DFT results

Crystal; Symmetry; Case; Method; Remark; Result; experiment
TiNi2Pt2; P2/c; 2 + 2 superlattice; DFT-r2SCAN; -; "density of states within about 0.4 eV of the Fermi level 0.984 states/eV per atom; spin polarisation near the Fermi level -32.92 %; largest spin moment on one atom 0.949 μB"; -
Ti₆NbMoCu₄; Pmmm; 1 + 1 superlattice; PET-OMat-S (machine-learned potential); -; volume 15 Å³ per atom; -
Ir₂Co₂SiGe; P4/nmm; 2 + 2 superlattice; DFT-PBEsol; -; formation energy -0.3 eV per atom; -
TaNbB3; Amm2; 1 + 1 superlattice; DFT-PBEsol; -; formation energy -0.8 eV per atom; -
CaTlSCl; -; free-standing 2D crystal, two layers, turned 180°, Tl over S; HSE12s; -; calculated smallest direct gap 1.780 eV; -
OsN₂; Pnnm; -; DFT-HSE06; -; elastic Debye temperature 705.4 K; -
Hf3Zr3PtPd; R3; 1 + 1 superlattice; DFT (LDA); doubtful: it includes the strain energy of another functional's geometry; formation energy -0.4 eV per atom; -
IrPtAl₂; P-3m1; 3 + 3 superlattice; v2-sregTM; -; calculated band gap 0.0 eV; -
MnCu₄ZnGa₂; P4/mmm; -; EV93; -; calculated band gap 0.0 eV; -
MnFeW₂P₄; P-3m1; 1 + 1 superlattice; PET-OMat-S (machine-learned potential); -; "shear modulus (Hill average) 101.1 GPa; Young's modulus (Hill average) 255.5 GPa; highest zone-centre vibration of the computed cell 409.6 cm⁻¹; Poisson's ratio (Hill average) 0.264; longitudinal speed of sound in a polycrystal 5.822 km/s; transverse speed of sound in a polycrystal 3.298 km/s"; -
Ta₂WFe; P4/mmm; -; DFT-PBEsol; -; "density 16.32 g/cm³; mean distance to the nearest neighbour 2.693 Å; lattice constant a 3.144 Å; lattice constant c 6.193 Å; mean distance from W to its 8 nearest neighbours 2.742 Å"; -
Ta2Rh2Cu2Ni3Pt3; R3m; 2 + 2 superlattice; DFT-r2SCAN; -; volume 14 Å³ per atom; -
TiRh₄Zn₂Al; P4/mmm; -; MS-B86bl; doubtful: it includes the strain energy of another functional's geometry; formation energy -0.8 eV per atom; -
Fe3Al; Fm-3m; -; DFT-HSE06; doubtful: it includes the strain energy of another functional's geometry; formation energy 0.0 eV per atom; formation enthalpy -78 kJ/mol, or -0.202 eV/atom (assessed experimental data)
RbTlF₂; Amm2; 1 + 1 superlattice; DFT-r2SCAN; -; calculated band gap 3.3 eV; -
Ag2AlGaS4; P3m1; 2 + 2 superlattice; DFT-HSE06; -; calculated band gap 1.9 eV; -
CaMgCu₂; P4/mmm; -; WC; -; density of states within about 0.4 eV of the Fermi level 0.442 states/eV per atom; -
Ta2Mo2CoIrRh2; Pmmm; 1 + 1 superlattice; DFT-r2SCAN; -; mean distance from Co to its 12 nearest neighbours 2.730 Å; -
Pt₂CoNi₂Al₃; R3m; -; DFT-PBEsol; -; volume 13 Å³ per atom; -
Rb2Pb2AsBi; P3m1; -; DFT-PBEsol; -; formation energy -0.3 eV per atom; -
Mn₁₀FeCo; Cmmm; 1 + 1 superlattice; MACE-MPA-0 (machine-learned potential); -; formation energy 0.0 eV per atom; -
NiAgIn4; P4/mbm; 2 + 2 superlattice; LAK; doubtful: it includes the strain energy of another functional's geometry; formation energy 0.0 eV per atom; -
SnZnTe₂; P6₃mc; -; optPBE-vdW; -; volume 35 Å³ per atom; -
PdCd2Cu2Au2; Pmm2; 1 + 1 superlattice; DFT-r2SCAN; -; density of states within about 0.4 eV of the Fermi level 0.298 states/eV per atom; -